Simulation summary

| Crystal | Symmetry | Case | Functional | Remark | Result | observed |
|---|---|---|---|---|---|---|
| MgO: MgO with 3 N added, in charge state +1, structure af37dc | - | - | PBEsol | - | ΔE vs. initial structure 1.27 eV | - |
| AlSi38BC38N2 | Pm | - | r2SCAN meta-GGA | - | formation energy with respect to competing phases 34 meV per atom | - |
| alpha-SnO | P4/nmm | - | r²SCAN+rVV10 | - | volume per atom 17 Å3/atom | volume = 17.48 Å³/atom (diffraction) |
| zinc-blende SiC(111) (Si face, θ_F = ⅔ ML, θ_Br = ⅓ ML) under an applied strain of +2.5% | - | - | DFT (PBEsol) | counted from the hydrogen-terminated face | induced surface stress Δσ_s -0.544 N/m | - |
| H3C-Si-CH2-Si-OH dimer structure | - | - | r²SCAN ΔSCF with a full core hole | - | ΔBE(O 1s) 0.10 eV; shift in 2p binding energy of the Si atom on the left 0.70 eV | - |
| ZrSiSb | P4/nmm | (001) surface | r2SCAN meta-GGA | - | r2SCAN E_act for surface dissociation of H2 (gas-phase initial state) 0.93 eV; E_TS(H2 dissociation, r²SCAN) 0.93 eV; r2SCAN dissociative adsorption energy of H2 (adjacent fragments) -0.09 eV | - |
| MoIrPd | P2/m | (100) surface | PET-MAD, on a structure that it relaxed and DFT didn't | - | H adsorption energy from a machine-learned potential (structure relaxed with the same potential) -0.45 eV; ΔE_ads of CO (ML potential for both geometry optimisation and energy) -1.39 eV; adsorption energy difference E_ads(H) − E_ads(CO) from MLIP relaxations 0.94 eV | - |
| PtS | P42/mmc | - | r²SCAN+rVV10 | - | formation energy per atom -0.5 eV per atom | formation enthalpy = -20.18 kcal/mol (298 K) |
| Cs2ThI6 | Fm-3m | - | r²SCAN+rVV10 | - | volume per atom 47 Å3/atom | - |
| KZnSb | P63/mmc | - | r²SCAN+rVV10 | - | formation energy per atom -0.5 eV per atom | - |
| NiIn2 | I4/mcm | - | r2SCAN meta-GGA | - | net magnetization 0.0 Bohr magnetons per atom | - |
| LaPt3 | Pm-3m | (111) surface | DFT (PBE) | - | electron work function 3.8 eV | - |